Simulation summary

crystal; symmetry; system; expt.; method; result
Mg2La3In4; C2/m; Vac_Mg^×, 36 atoms per supercell, pure elements as reference; -; PBEsol; ΔEf 1.12 eV
Sn4S3Se2Te3; Cm; Ga_Sn (next to 3 S, 2 Se and 1 Te), 1/8 substitution; -; r²SCAN; energy of substitution 0.11 eV
TiTa2W4; C2/m; (001) surface, 21.3 Å film; -; EAM (force field); surface energy 3.07 J/m2
TiAl2; Cmmm; -; a = 3.959, b = 12.094, c = 4.032 Å (diffraction, on the paper's own axes); r²SCAN; "cell parameter a 3.914 angstrom; lattice constant b 12.08 angstrom; c-axis lattice parameter 3.990 angstrom"